DFT results

According to DFT-LDA, hexagonal PuIr3B2 (P6/mmm) (+2.4% equibiaxial strain in (0001), other strain components zero) has an electronic DOS in a window of about ±0.2 eV centered on the Fermi energy of 1.250 states/eV per atom, a spin polarisation near the Fermi level of 90.72 % and a largest atomic spin magnetic moment of 4.838 μ_B.

According to HSE, orthorhombic Ba3Si2Ge2 (Immm) has an electronic DOS in a window of about ±0.2 eV centered on the Fermi energy of 0.433 states/eV per atom.

At the HSE level, Zr2S (P63/mmc) shows a theoretical energy gap of 0.00 eV.

According to MACE-MPA-0 (machine-learned potential), Fe3Ni (R-3m) has an atomic volume of 11.7 Å^3/atom.

At the GGA-PBEsol level, tetragonal W (I4/mmm) shows an electronic DOS in a window of about ±0.4 eV centered on the Fermi energy of 0.783 states/eV per atom.

At the r²SCAN level, orthorhombic HfZr2N (Immm) (-0.75% (001) biaxial strain) shows an atomic volume of 17.9 Å^3/atom.

At the PBEsol+DMFT level, tetragonal HfTiAg (P4/mmm) shows a theoretical energy gap of 0.00 eV.

At the GGA-PBEsol level, Ag2ZnI4 (Aem2) shows a theoretical density of 5.538 g/cm3, a mean nearest-neighbour distance of 2.665 Å, a lattice parameter along the a axis of 8.713 Å, a lattice parameter b of 8.639 Å, a c of 12.57 Å and an avg. 1NN shell distance (I site) of 2.684 Å.

At the r²SCAN level, MnCo2Al (Fm-3m) (-1.5% biaxial strain in the (001) plane) shows an electronic DOS in a window of about ±0.2 eV centered on the Fermi energy of 0.636 states/eV per atom, a Fermi velocity averaged over the Fermi surface of 2.254 10⁵ m/s, a spin polarisation near the Fermi level of -4.66 % and a largest atomic spin magnetic moment of 3.081 μ_B.

At the HSE level, rhombohedral LaFeO3 (R-3c) (up-down-up-down spin configuration) shows a largest atomic spin magnetic moment of 3.877 μ_B. When LaFeO3 (orthorhombic perovskite, Pnma) is measured, the ordered moment is 4.6 μB (for Fe).

According to r²SCAN, orthorhombic Fe4Co3MnB4 (Amm2) has an atomic volume of 9.1 Å^3/atom.

At the HSE level, BaCa3O4 (Cmmm) (at 1.5 GPa) shows a lattice parameter along the a axis of 7.079 Å, a lattice parameter b of 9.977 Å, a c of 3.510 Å, a theoretical density of 4.308 g/cm3, a mean nearest-neighbour distance of 2.443 Å and a minimum distance from O to its nearest neighbors of 2.389 Å.